Computed values

Formula & Space group & experiment & Functional & Cell volume per atom [A^3/atom] \\
\hline
orthorhombic C$_4$H$_5$N$_2$SCl & Cmcm & volume = 13.02 Å³/atom (295 K, diffraction) & r2SCAN+rVV10 & 12.6 \\